First-principles data

## HfTi2N4 [Cmcm]
Boltzmann equation in r2SCAN results
remark: without scattering by electrons; metallic, and in good metals electrons carry most of the heat; the lattice part leaves out scattering by electrons, so may be too high
highest-to-lowest directional ratio of lattice thermal conductivity κl at 300 K obtained by solving the BTE with r2SCAN force constants: 2.67
lowest principal lattice thermal conductivity at 300 K from the phonon Boltzmann equation with r2SCAN force constants: 5.16 W/m·K
κl,avg at T = 300 K (r²SCAN): 8.1 W/m·K

## tetragonal ordered CdSn0.5Si0.5P2 [I-4]
Boltzmann equation in r2SCAN+rVV10 results
highest-to-lowest directional ratio of lattice thermal conductivity κl at 300 K obtained by solving the BTE with r2SCAN force constants: 1.19
lowest principal lattice thermal conductivity at 300 K from the phonon Boltzmann equation with r2SCAN force constants: 10.72 W/m·K
mode-averaged phonon linewidth normalized by frequency at 300 K in r2SCAN with van der Waals corrections: 1.0 %
directionally averaged lattice thermal conductivity κL at 300 K from the r2SCAN phonon BTE: 12.04 W/m·K

## cubic MgAgBi [F-43m]
Boltzmann equation in r2SCAN+rVV10 results
remark: without scattering by electrons; metallic, and in good metals electrons carry most of the heat; the lattice part leaves out scattering by electrons, so may be too high
highest-to-lowest directional ratio of lattice thermal conductivity κl at 300 K obtained by solving the BTE with r2SCAN force constants: 1.00
lowest principal lattice thermal conductivity at 300 K from the phonon Boltzmann equation with r2SCAN force constants: 2.91 W/m·K
average lattice thermal conductivity at 300 K (r2SCAN+rVV10): 2.91 W/m·K

## tetragonal Ag2HgSnTe4 [I-42m]
Boltzmann equation in r2SCAN+rVV10 results
remark: without scattering by electrons
highest-to-lowest directional ratio of lattice thermal conductivity κl at 300 K obtained by solving the BTE with r2SCAN force constants: 1.01
lowest principal lattice thermal conductivity at 300 K from the phonon Boltzmann equation with r2SCAN force constants: 0.70 W/m·K
directionally averaged lattice thermal conductivity κL at 300 K from the r2SCAN phonon BTE: 0.71 W/m·K

## orthorhombic Zr3PtC [Cmcm]
Boltzmann equation in r2SCAN results
remark: without scattering by electrons; metallic, and in good metals electrons carry most of the heat; the lattice part leaves out scattering by electrons, so may be too high
highest-to-lowest directional ratio of lattice thermal conductivity κl at 300 K obtained by solving the BTE with r2SCAN force constants: 1.63
lowest principal lattice thermal conductivity at 300 K from the phonon Boltzmann equation with r2SCAN force constants: 4.25 W/m·K
κl,avg at T = 300 K (r²SCAN): 5.6 W/m·K

## tetragonal In2SnSe [I-42d]
Boltzmann equation in r2SCAN+rVV10 results
remark: without scattering by electrons
highest-to-lowest directional ratio of lattice thermal conductivity κl at 300 K obtained by solving the BTE with r2SCAN force constants: 1.10
lowest principal lattice thermal conductivity at 300 K from the phonon Boltzmann equation with r2SCAN force constants: 3.72 W/m·K
directionally averaged lattice thermal conductivity κL at 300 K from the r2SCAN phonon BTE: 3.95 W/m·K
direction-averaged lattice thermal conductivity κL for 20 nm grains at 300 K from dispersion-corrected r2SCAN: 1.2 W/m·K

## monoclinic Sr2LuRuO6 [P2_1/c]
Boltzmann equation in r2SCAN results
remark: without scattering by spins
highest-to-lowest directional ratio of lattice thermal conductivity κl at 300 K obtained by solving the BTE with r2SCAN force constants: 1.10
lowest principal lattice thermal conductivity at 300 K from the phonon Boltzmann equation with r2SCAN force constants: 3.24 W/m·K
κl,avg at T = 300 K (r²SCAN): 3.37 W/m·K

## monoclinic MgZn2Se3 [Cc]
Boltzmann equation in r2SCAN results
highest-to-lowest directional ratio of lattice thermal conductivity κl at 300 K obtained by solving the BTE with r2SCAN force constants: 1.15
lowest principal lattice thermal conductivity at 300 K from the phonon Boltzmann equation with r2SCAN force constants: 10.70 W/m·K
average relative linewidth ⟨Γ/ω⟩ at 300 K from the r2SCAN phonon Boltzmann equation: 0.80 %
directionally averaged lattice thermal conductivity κL at 300 K from the r2SCAN phonon BTE: 11.43 W/m·K
r2SCAN orientationally averaged lattice thermal conductivity κ_lat for 20 nm grains at 300 K: 2.61 W/m·K
observed: MgZn2Se3 (alloy, P63mc): thermal conductivity 2.287 W/(m K) (295 K, photopyroelectric calorimetry)